DFT results

formula & symmetry & case & functional & result & lab value \\
\hline
zircon-type BNbO4 & - & - & r2SCAN0 & calculated smallest direct gap 5.176 eV & - \\
ScAlSi2O7 & C2 & -0.75% biaxial strain in the (100) plane & rigid-ion Morse (force field) & energy relative to the unstrained cell 1.038 meV/atom; mean in-plane stress, positive in tension -2.061 GPa & - \\
ZrWN2 & P-3m1 & - & DFT (r2SCAN) & density of states within about 0.2 eV of the Fermi level 0.280 states/eV per atom; mean Fermi velocity 3.698 10⁵ m/s & - \\
TiOS & F-43m & - & hybrid DFT (HSE06) & calculated smallest direct gap 1.330 eV & - \\
In3Ga4AlS8 & P3m1 & - & DFT (LDA) & hole mass (harmonic mean over directions) 0.337 m_e & - \\
BaNiS2 & P4/nmm & +2% uniaxial strain along [110] & PET-MAD-S 1.6 (machine-learned potential) & volume 22 Å³/atom & unstrained BaNiS2 (P4/nmm): volume = 21.82 Å³/atom (diffraction) \\
CrFeAs2 & Pmc21 & - & MACE-MPA-0 (machine-learned potential) & formation energy -0.2 eV/atom & - \\
zinc telluride & - & +2.4% biaxial strain in the (001) plane & GW (G0W0@PBEsol) & calculated band gap 1.7 eV & unstrained ZnTe (sphalerite, F-43m): band gap = 2.25 eV (at Γ) \\